First-principles data

HISS predicts that ordered Mg0.8Zn0.2Se (No. 160) (under an applied pressure of 3 GPa) has a calculated band gap of 3.69 eV.
rev-vdW-DF2 predicts that AsSeBr (No. 186) has a bulk modulus of 28 GPa.
DFT (PBEsol) predicts that ZrPd5Ga (No. 123) has a bulk modulus of 175 GPa.
PET-OMat-S (machine-learned potential) gives SnSi2 (No. 141) (-2.25% (001) biaxial strain) a volume of 24.4 Å³/atom.
DFT (LDA) gives CdSiN2 (No. 122) (under an applied pressure of 5 GPa) a static permittivity of 10.4.
v2-sregTM predicts that NbIrSn (F-43m) (remark: doubtful) has a hole mass (harmonic mean over directions) of 0.413 m_e.
PET-OMat-S (machine-learned potential) gives Nb6VZn (No. 139) a lowest optical phonon at the zone centre (negative if imaginary) of 80.87 cm⁻¹.
DFT (r2SCAN) gives WAl5 (No. 155) (uniaxially strained by +3.6% along [1-100]) (remark: without LO-TO splitting) a top optical phonon of 414 cm-1.
hybrid DFT (HSE06) gives Cd5SSeTe3 (No. 160) a lowest optical phonon at the zone centre (negative if imaginary) of 22.53 cm⁻¹.
PET-MAD-S 1.6 (machine-learned potential) gives Ta3P5 (No. 63) (-1.5% (010) biaxial strain) a volume of 18.5 Å³/atom.
PET-OMat-S (machine-learned potential) predicts that NbNiCo4 (F-43m) has a shear modulus (Hill average) of 75.44 GPa, a Young's modulus (Hill average) of 199.3 GPa, an elastic constant C11 of 274.9 GPa, an elastic constant C12 of 140.4 GPa, an elastic constant C44 of 81.44 GPa and a Poisson's ratio (Hill average) of 0.321.
MS0 gives NaCaP (No. 216) an energy of formation of -0.93 eV/atom.
DFT (PBEsol) predicts that Ta3Nb2Au (No. 123) (remark: without LO-TO splitting) has a top optical phonon of 222 cm-1.
DFT (r2SCAN) predicts that InBPAs (No. 156) has a shear modulus (Hill average) of 51.31 GPa, a Young's modulus (Hill average) of 127.8 GPa, an elastic constant C11 of 141.3 GPa, an elastic constant C12 of 45.30 GPa and an elastic constant C13 of 37.70 GPa.
PET-MAD-S 1.6 (machine-learned potential) predicts that SrGeF6 (No. 225) has an energy of formation of -3.32 eV/atom.
r2SCAN+D3(BJ)-ATM predicts that ScZn3AlO6 (No. 160) has a volume of 11.1 Å³/atom.
PET-MAD-S 1.6 (machine-learned potential) gives Cr6N (P-31m) (on the lattice of Cr6O) (remark: without LO-TO splitting) a top optical phonon of 689 cm-1.
DFT (r2SCAN) predicts that Zr2RuIn (P4/mmm) has a density of states within about 0.2 eV of the Fermi level of 0.751 states/eV per atom and a mean Fermi velocity of 2.894 10⁵ m/s.
DFT (r2SCAN) gives MnVCo6Si4 (No. 12) (remark: without LO-TO splitting) a top optical phonon of 376 cm-1.
DFT (PBEsol) predicts that CaTi2Ir2 (No. 139) has a bulk modulus of 138 GPa.
DFT (PBEsol) gives Hf2SbAsBi2 (No. 99) a calculated band gap of 0.00 eV.
DFT (r2SCAN) gives Mg2Y2LuIn (No. 164) (+1.5% (0001) biaxial strain) a lowest optical phonon at the zone centre (negative if imaginary) of 74.10 cm⁻¹.
DFT (r2SCAN) predicts that HfTiGe2Si2 (No. 5) has a mean distance from the Hf site to its 10 nearest neighbours of 2.793 Å.
PET-OMat-S (machine-learned potential) predicts that ordered Ba0.5Sr0.5Cu2 (No. 191) has an elastic constant C44 of 21.91 GPa, a Poisson's ratio (Hill average) of 0.288, a longitudinal speed of sound in a polycrystal of 3.428 km/s, a transverse speed of sound in a polycrystal of 1.872 km/s and an elastic Debye temperature of 217.1 K.
PET-MAD-S 1.6 (machine-learned potential) predicts that ordered Mg0.5Cd0.5O (No. 122) has a volume of 13.8 Å³/atom.
r2SCAN50+SOC predicts that Hf2PtS6 (P-3m1) (+1% uniaxial strain along [11-20]) has a calculated band gap of 3.89 eV.
DFT (r2SCAN) predicts that RuRhNiAl3 (No. 99) has a resistivity from phonons at 300 K (in the basal plane) of 8.356 μΩ cm, a resistivity from phonons at 300 K (along c) of 8.292 μΩ cm, an electron-phonon coupling constant λ of 0.162 and an electrons' mean free path at 300 K of 26.09 nm.
DFT (r2SCAN) gives Ni7Al (No. 139) (+1.5% biaxial strain in (100), no Poisson relaxation) (remark: without LO-TO splitting) a top optical phonon of 325 cm-1.
PET-OMat-S (machine-learned potential) predicts that RuCo2NiSi8 (P4/mmm) has a volume of 13.6 Å³/atom.
EAM (force field) predicts that L10 NiFe (No. 123) (uniaxially strained by -3% along [100]) has a volume of 10.2 Å³/atom. When unstrained NiFe (P4/mmm) is measured, the volume is 11.49 Å³/atom (diffraction).
DFT (PBEsol) predicts that Ag2AlInO4 (No. 12) (remark: doubtful: it relaxed to a cell whose proportions differ from the given one's by over 8%) has a longitudinal speed of sound in a polycrystal of 5.403 km/s, a transverse speed of sound in a polycrystal of 2.546 km/s and an elastic Debye temperature of 365.1 K.
hybrid DFT (HSE06) gives A15 V3Sn (No. 223) a density of states within about 0.4 eV of the Fermi level of 0.871 states/eV per atom.